Simulation summary

* monoclinic Fe1 Mg3 O4 (No. 12): r2SCAN+U largest atomic moment 3.42 μB, magnetisation 0.00 T, lead of parallel spins over the best other order -14 meV per magnetic atom
* tetragonal Cr1 O6 Os1 Sr2 (No. 87): DFT-PBE largest atomic moment 2.00 μB, magnetisation 0.00 T; vs experimental value: Cr1 O6 Os1 Sr2 (R-3): ordered moment = 2.03 μB (for Cr, 2 K, neutron powder diffraction), saturation moment per atom = 0.022 μB (polycrystal, 4.5 K, vibrating-sample magnetometry up to 35 T)
* monoclinic Cr1 Cs2 F4 S2 (No. 12): r2SCAN+rVV10 largest atomic moment 2.23 μB, magnetisation 0.00 T, lead of parallel spins over the best other order -12 meV per magnetic atom
* In2CrTe3S (Pmmn): DFT-r2SCAN largest atomic moment 3.22 μB, magnetisation 0.00 T, size of the spin polarisation at Fermi level 0.0 %, lead of parallel spins over the best other order -196 meV per magnetic atom
* MnSbF5 (P-1): r2SCAN+rVV10 largest atomic moment 4.22 μB, magnetisation 0.00 T, lead of parallel spins over the best other order -7 meV per magnetic atom
* TiFe3N (P4/nmm): DFT-r2SCAN largest atomic moment 2.85 μB, magnetisation 0.00 T, size of the spin polarisation at Fermi level 0.0 %, lead of parallel spins over the best other order -11 meV per magnetic atom
* monoclinic Mn3 O4 Sr1 (No. 11): r2SCAN+U largest atomic moment 3.97 μB, magnetisation 0.00 T, lead of parallel spins over the best other order -102 meV per magnetic atom
* rhombohedral Co1 Cr1 F6 (No. 148): DFT-PBE largest atomic moment 2.79 μB, magnetisation 0.12 T, size of the spin polarisation at Fermi level 100 %, lead of parallel spins over the best other order -143 meV per magnetic atom